When Be$_{2}$STe in I-42d, no. 122 is calculated with r²SCAN, the cell volume per atom is 18.2 A^3/atom.
When vesignieite (BaCu$_{3}$H$_{2}$O$_{10}$V$_{2}$) in C2/m, no. 12 is calculated with r²SCAN, the cell volume per atom is 11.6 A^3/atom. Experimentally, it has a volume of 11.64 Å³/atom (diffraction).
When hole transport in B$_{2}$Ga$_{2}$O$_{7}$Sr in R32, no. 155 is calculated with r2SCAN + SOC (remark: The holes are so heavy that they may hop rather than move in bands, which the calculation assumes), the highest power factor normalised by the relaxation time at 300 K is 4.6 ×10¹⁰ W/(m K² s), the highest power factor normalised by the relaxation time at 600 K is 3.2 ×10¹⁰ W/(m K² s) and the highest power factor normalised by the relaxation time at 900 K is 2.4 ×10¹⁰ W/(m K² s).
When B$_{4}$S$_{7}$Sn in Pmn2$_{1}$, no. 31 is calculated with r²SCAN, the C11 is 116 GPa, the C12 is 30.6 GPa, the C13 is 18.8 GPa, the C22 is 152 GPa, the C23 is 9.3 GPa and the C33 is 149 GPa.